Simulation summary

trigonal NaMgFeF$_{6}$ (P-31c) | r²SCAN+U | magnetization M: 0.00 μB per atom
orthorhombic ScMn$_{6}$Ge$_{6}$ (Immm) | r2SCAN meta-GGA | maximum local moment m$_{max}$: 2.42 μB | μ$_{0M}$: 0.82 T | spin polarization ratio at the Fermi energy (absolute value): 14 % | E(lowest non-FM order) − E(FM): 27 meV per magnetic atom; vs experiment: ScMn6Ge6 (P6/mmm): ordered moment = 2.12 μB (for Mn, 1.5 K, neutron powder diffraction)
Ra3PtI4 (P63/m) | r²SCAN+rVV10 | magnetization M: 0.00 μB per atom
Cu2O(SO4) (Fddd) | r²SCANh | theoretical minimum vertical gap between the valence and conduction bands: 2.95 eV | mass per unit volume: 4.51 g/cc; vs experiment: Cu2O(SO4) (dolerophanite, C2/m): density = 4.171 g/cm³ (298 K, X-ray density, X-ray diffraction)